Computed values

crystal & symmetry & system & theory & result & lab value \\
\hline
Al$_{3}$Co$_{4}$Nb & I4/mmm, tetragonal & under biaxial strain of +1% in the (001) plane & PBEsol+DMFT & calculated VBM–CBM gap 0.00 eV & - \\
C$_{32}$H$_{34}$N$_{2}$O$_{2}$S$_{2}$ & P$\bar{1}$, triclinic & at 3 gigapascals & PET-OMat-S+D3(BJ) (machine-learned potential) & V/N 7.8 A^3/atom & C32H34N2O2S2 (P-1) at ambient pressure: volume 9.44 Å³/atom (173 K, diffraction) \\